Computed values

At the HSE06 level, Ni_B in w-BN (1-in-36 replacement) shows a calculated largest eigenvalue gap in the neighborhood of the Fermi level of 3.203 eV, a calculated HOMO-LUMO gap of 2.350 eV, a cell spin magnetic moment of 3 μ_B and a highest spin magnetic moment among all atomic sites of 1.720 μ_B. When undoped BN (phase not stated) is measured, the band gap is 6.4 eV (300 K, indirect).

At the SCAN0 level, Sb_Te (site 2 of 2) in ordered PbSe0.5Te0.5 (space group Imma) (with 12.5% antimony) shows a calculated largest eigenvalue gap in the neighborhood of the Fermi level of 0.577 eV and a calculated HOMO-LUMO gap of 0.000 eV. As measured, undoped PbSe0.5Te0.5 (alloy, Fm-3m) has a band gap of 0.3 eV (300 K, optical gap).

According to DD-RSH-CAM, Hg_Zn in ordered Cd0.5Zn0.5Te (space group P-4m2) (1-in-8 replacement) has a calculated largest eigenvalue gap in the neighborhood of the Fermi level of 1.860 eV and a calculated HOMO-LUMO gap of 1.860 eV.

According to BLYP, In4Ga3BP8 (space group P2) has a calculated largest eigenvalue gap in the neighborhood of the Fermi level of 0.842 eV and a calculated HOMO-LUMO gap of 0.842 eV.

According to LC-ωPBE, Hf_Zr in half-Heusler PdZrGe (1-in-8 replacement) has a calculated largest eigenvalue gap in the neighborhood of the Fermi level of 4.495 eV and a calculated HOMO-LUMO gap of 4.495 eV.

At the HSE06 level, C_N (site 3 of 8) in ordered YSc2.5In0.5N4 (space group R3m) (1-in-24 replacement) (remark: doubtful: a hybrid seldom loses a moment, so this one has probably kept a false state from its start) shows a calculated largest eigenvalue gap in the neighborhood of the Fermi level of 0.583 eV, a calculated HOMO-LUMO gap of 0.000 eV, a cell spin magnetic moment of 0.000 μ_B and a highest spin magnetic moment among all atomic sites of 0.000 μ_B.

At the HSEsol level, a 2D sheet of NbS2H shows a calculated largest eigenvalue gap in the neighborhood of the Fermi level of 3.152 eV and a calculated HOMO-LUMO gap of 3.152 eV.

According to HSE06, α-MoMnO4 (remark: not the ground state) has a calculated largest eigenvalue gap in the neighborhood of the Fermi level of 3.075 eV, a calculated HOMO-LUMO gap of 3.075 eV and a highest spin magnetic moment among all atomic sites of 4.555 μ_B.

According to DD-r²SCANH, Ge_Cd in wurtzite CdSe (1-in-18 replacement) (remark: doubtful: the step to a band edge, which was taken from another method's bands, may not hold here) has a calculated largest eigenvalue gap in the neighborhood of the Fermi level of 1.480 eV and a calculated HOMO-LUMO gap of 1.480 eV. Measurements on undoped CdSe (α, P63mc) find a band gap of 1.74 eV (298 K).

According to HSE06, Va_Mn× in a sheet of Mn2GeI6 (periodic cell with 36 atoms) (remark: not the ground state) has a calculated largest eigenvalue gap in the neighborhood of the Fermi level of 3.182 eV, a calculated HOMO-LUMO gap of 0.088 eV, a cell spin magnetic moment of 33 μ_B and a highest spin magnetic moment among all atomic sites of 4.690 μ_B.

According to HSEsol, Va_F× (3-fold site) in ZnSr2BaF8 (space group P2/m) (periodic cell with 36 atoms) has a calculated largest eigenvalue gap in the neighborhood of the Fermi level of 4.828 eV, a calculated HOMO-LUMO gap of 1.529 eV, a cell spin magnetic moment of 1 μ_B and a highest spin magnetic moment among all atomic sites of 0.163 μ_B.

According to DD-PBE0, HfY2O5 (space group C2/c) has a calculated largest eigenvalue gap in the neighborhood of the Fermi level of 7.012 eV and a calculated HOMO-LUMO gap of 7.012 eV.

At the rSCAN level, Co4YNaO8 (space group F-43m) shows a calculated largest eigenvalue gap in the neighborhood of the Fermi level of 1.364 eV and a calculated HOMO-LUMO gap of 1.364 eV.

According to PBEsol, orthorhombic BaSi2 (space group Pnma) has a calculated largest eigenvalue gap in the neighborhood of the Fermi level of 0.629 eV and a calculated HOMO-LUMO gap of 0.629 eV. Experiment gives it a band gap of 1.3 eV (orthorhombic, BaSi2 type, 300 K, indirect; one of two listed values).

At the M08-SO level, AlCr3Mn2S8 (space group R-3m) shows a calculated largest eigenvalue gap in the neighborhood of the Fermi level of 3.782 eV, a calculated HOMO-LUMO gap of 3.782 eV and a highest spin magnetic moment among all atomic sites of 4.555 μ_B.

At the r²SCAN+SOC level, Sr2SnO4 (space group P42/ncm) shows a calculated largest eigenvalue gap in the neighborhood of the Fermi level of 3.646 eV and a calculated HOMO-LUMO gap of 3.646 eV. In experiments on Sr2SnO4 (Cmce), the optical gap is 4.6 eV (roughly, at an unstated temperature, by optical absorption).